First-principles data

1. Nd₄AsTe₃ in Cmmm, No. 65: r²SCAN+rVV10 elongation of the Wulff shape 1.04, Wulff shape flatness 1.017, percentage of total facet area from the dominant form in the equilibrium morphology 68 %, weighted surface energy of the Wulff shape 0.66 J/m2, E_f of a 5 nm nanoparticle -1.572 eV per atom, equilibrium morphology sphericity 0.81
2. ordered Mg₀.₅Cd₀.₂₅Zn₀.₂₅Te in I4̄2m, No. 121: r²SCAN+rVV10 enthalpy of formation -0.77 eV per atom
3. AlScY in P6₃/mmc, No. 194: r²SCAN K_0 63 GPa
4. Ca7SnNb16O32 in Cm: r²SCANh enthalpy of formation -2.84 eV per atom
5. InCd₂Ba₆ in Fmmm, No. 69: LDA K_0 17 GPa
6. SnGa₂Nb₅ in Fmmm, No. 69: r²SCAN ρ_calc 8.53 g/cm³, energy above the convex hull of competing phases 8 meV per atom, atomisation energy per atom 5.50 eV per atom, DOS at E_F 0.67 per eV per atom
7. La₂Te₅ in Cmcm, No. 63: r²SCAN+D4 G 24 GPa, elastic modulus (E) 61 GPa
8. Ga₃NiHf₂ in Cm, No. 8: r²SCAN enthalpy of formation -0.57 eV per atom
9. α-GaGeTe: HSE calculated smallest direct band-gap energy E_g,dir 0.96 eV, bandgap calculated with spin–orbit coupling (SOC) 0.87 eV
10. beta-MoMgO₄: r²SCAN calculated smallest direct band-gap energy E_g,dir 4.14 eV [experimental value: band gap 4.97 eV (single crystal, optical absorption edge)]
11. GaHfCu₂ in P6₃/mmc, No. 194: r²SCAN+rVV10 ρ_calc 10.62 g/cm³, energy above the convex hull of competing phases 25 meV per atom, atomisation energy per atom 4.83 eV per atom, DOS at E_F 0.37 per eV per atom
12. ordered Sn₀.₁₂₅Ge₀.₈₇₅Te in R3m, No. 160, tellurium vacancy: the study of a defect in DD-RSH-CAM (with r²SCAN+rVV10's lattice and size correction) depth of the deepest anion vacancy level from the nearest band edge (DD-RSH-CAM) 0.18 eV
13. xenotime ErPO₄: HSE (remark: 4f levels left out) calculated E_g 8.09 eV
14. Hf4NiGe4 in C2/m, (114) surface, no spin: r²SCAN work function 4.39 eV
15. ZrCs₄Te₄ in C2/c, No. 15: r²SCAN+rVV10 average volume per atom 50.4 Å³/atom
16. CaSr₂TeO₆ in P2₁/c, No. 14: r²SCAN+rVV10 self-trapped electron level depth 2.36 eV, electron self-trapping energy 0.85 eV, electron self-trapping energy at a metal or metalloid site 0.85 eV